Computed values

## nickel titanium trioxide in R3c, No. 161
r2SCAN+U results
volume per atom: 10 Å3/atom
experimental value: NiTiO3 (R-3): volume 10.11 Å³/atom (diffraction)

## Ba5Pb3 in I4/mcm, No. 140
r2SCAN+rVV10 results
volume per atom: 44 Å3/atom

## Al3Fe3Lu2Y in Imma, No. 74
DFT (r2SCAN) results
volume per atom: 18 Å3/atom

## B2CaCdO5 in P21/c, No. 14
r2SCANh results
volume per atom: 12 Å3/atom

## Al5PdY3 in P-62m, No. 189
DFT (r2SCAN) results
volume per atom: 21 Å3/atom

## PbZnTeO6 in P312
DFT (r2SCAN) results
volume per atom: 12 Å3/atom

## BCrNi in Pnma, No. 62, non-spin-polarized
DFT (r2SCAN) results
volume per atom: 9 Å3/atom

## La5Sn3 in I4/mcm, No. 140
DFT (PBE) results
volume per atom: 33 Å3/atom

## GeMnZn in Pnma, No. 62
DFT (r2SCAN) results
volume per atom: 16 Å3/atom

## CaGe2Ru2 in I4/mmm, No. 139
DFT (r2SCAN) results
volume per atom: 18 Å3/atom

## Cl4MnSn in Fdd2, No. 43
r2SCAN+U results
volume per atom: 27 Å3/atom

## As3IS6 in P-1, No. 2
r2SCAN+D4 results
volume per atom: 28 Å3/atom

## KCuZnTe2 in I-4m2
DFT (r2SCAN) results
volume per atom: 27 Å3/atom

## CoCs2I4 in Pnma, No. 62
DFT (r2SCAN) results
volume per atom: 47 Å3/atom

## strontium mononitride in C2/m, No. 12
DFT (r2SCAN) results
volume per atom: 21 Å3/atom

## Ba2IO3Tb in P4/nmm, No. 129
r2SCAN+rVV10 results
volume per atom: 23 Å3/atom

## ordered Cs1.5Li2.5Ge in P-3m1, No. 164
DFT (r2SCAN) results
volume per atom: 36 Å3/atom

## Cl4OTaTl in C2, No. 5
r2SCAN+rVV10 results
volume per atom: 24 Å3/atom

## MnPdSi in Pnma, No. 62
DFT (r2SCAN) results
volume per atom: 14 Å3/atom

## Ge3I5La6 in C2/m, No. 12
r2SCAN+rVV10 results
volume per atom: 36 Å3/atom
experimental value: volume 35.78 Å³/atom (diffraction)

## CsLuInF7 in Amm2
hybrid DFT (HSE06) results
volume per atom: 17 Å3/atom

## As2Os2Sr in I4/mmm, No. 139
DFT (r2SCAN) results
volume per atom: 20 Å3/atom

## LaMn2O6Ta in P42/n, No. 86
DFT (r2SCAN) results
volume per atom: 12 Å3/atom

## RbMgSb in P63/mmc
HSEsol results
volume per atom: 36 Å3/atom